{"formula": "rock-salt neodymium monoxide", "xc": "PBEsol", "maximum local spin moment [μB]": 3.391}
{"formula": "ordered W0.5Mo0.5O3", "sg": "Amm2", "case": "-1.5% biaxial strain in the (001) plane", "xc": "rev-vdW-DF2", "cell parameter a [Å]": 3.707, "unit cell dimension b [Å]": 3.721, "c-axis length [Å]": 14.65, "theoretical density [g/cm^3]": 6.173, "nearest-neighbor distance averaged over all atoms [Å]": 1.802, "distance from tungsten to the closest atom in its first coordination shell [Å]": 1.712}
{"formula": "KNbCl6", "sg": "I-4m2", "xc": "PBE0", "computed E_gap [eV]": 3.89}
{"formula": "SnGeS4", "case": "sheet, -1% uniaxial strain in its plane, at right angles to a shortest lattice vector", "xc": "PBE", "in-plane transverse strain [%]": 0.277}
{"formula": "NiVSi", "sg": "F-43m", "xc": "PBEsol", "remark": "without LO-TO splitting", "highest Γ-point phonon frequency [1/cm]": 338}
{"formula": "ordered Sn0.5Ge0.5O", "sg": "Pmn21", "xc": "r2SCAN+rVV10", "computed E_gap [eV]": 1.46}
{"formula": "scandium chloride (ScCl3)", "sg": "R-3", "case": "+4.5% biaxial strain in the (0001) plane", "xc": "r2SCAN+rVV10", "directionally averaged hole effective mass (harmonic mean) [m_e]": 1.300, "elastic strain energy [meV atom⁻¹]": 18.96, "avg. in-plane stress (+ = tension) [GPa]": 2.485}
{"formula": "KNaMgF4", "sg": "I4mm", "case": "-3.6% biaxial strain in the (001) plane", "xc": "mBJ", "CBM effective mass [m_e]": 0.64}
{"formula": "Ti3ZrGe4Si4", "sg": "C2", "xc": "PBE", "mean atomic volume [Å3/atom]": 16.0}
{"formula": "GaAl3P2As2", "sg": "Pm", "xc": "PBEsol+SOC", "CBM effective mass [m_e]": 0.22}
{"formula": "L12 Au3Pd", "xc": "PBE", "remark": "doubtful", "density of states N(E) averaged over approximately E_F ± 0.2 eV [states/eV per atom]": 0.335}
{"formula": "LaLuO3", "sg": "P3m1", "xc": "PBE", "lowest Γ-point phonon frequency excluding acoustic modes (imaginary reported as negative) [1/cm]": 98.02}
{"formula": "Cd2CoTeO6", "sg": "Fm-3m", "xc": "PBEsol", "remark": "doubtful: it includes the strain energy of another functional's geometry", "formation energy [eV per atom]": -0.78}
{"formula": "GaYO3", "sg": "C2/m", "xc": "MACE-MPA-0 (machine-learned potential)", "lowest Γ-point phonon frequency excluding acoustic modes (imaginary reported as negative) [1/cm]": 54.37}
{"formula": "PdRuMn6N2", "sg": "P4/mmm", "xc": "r2SCAN", "density of states N(E) averaged over approximately E_F ± 0.2 eV [states/eV per atom]": 0.733, "spin polarization near the Fermi level [%]": -19.74, "maximum local spin moment [μB]": 3.361}
{"formula": "lead selenide (PbSe)", "case": "freestanding sheet, on the lattice of SnSe", "xc": "HSE06", "computed lowest direct bandgap [eV]": 1.546}
{"formula": "zirconium disilicide (ZrSi2)", "sg": "Fddd", "case": "+1.5% biaxial strain in the (001) plane", "xc": "PBEsol", "mean atomic volume [Å3/atom]": 16.6, "experiment": "unstrained ZrSi2 (Cmcm): volume = 16.79 Å³/atom (diffraction)"}
{"formula": "GeSiN2O", "sg": "Cm", "xc": "PBEsol", "computed E_gap [eV]": 3.38}
{"formula": "Al3In2P2As3", "sg": "R3m", "xc": "AM05", "directionally averaged hole effective mass (harmonic mean) [m_e]": 0.219}
{"formula": "ordered In0.8Al0.2As", "sg": "Cm", "xc": "PET-OMAD-S (machine-learned potential)", "remark": "without LO-TO splitting", "highest Γ-point phonon frequency [1/cm]": 329}
{"formula": "wurtzite gallium nitride", "sg": "P63mc", "case": "-1.5% biaxial strain in the (11-20) plane", "xc": "GW (G0W0 from PBE)", "computed E_gap [eV]": 2.82, "experiment": "unstrained GaN (P63mc): band gap = 3.34 eV"}
{"formula": "WNb2VO8", "sg": "Pm", "case": "+3% uniaxial strain along [100], other dimensions held", "xc": "PBEsol", "spin polarization near the Fermi level [%]": 22.06, "σ (uniaxial, tension positive) [GPa]": 9.778}
{"formula": "Al2CoRu", "sg": "P21", "case": "+1.5% biaxial strain in the (100) plane", "xc": "PBEsol", "density of states N(E) averaged over approximately E_F ± 0.2 eV [states/eV per atom]": 0.800}
{"formula": "WPBr", "case": "freestanding sheet", "xc": "PBE", "remark": "doubtful", "conduction band minimum below the vacuum level [eV]": 5.56}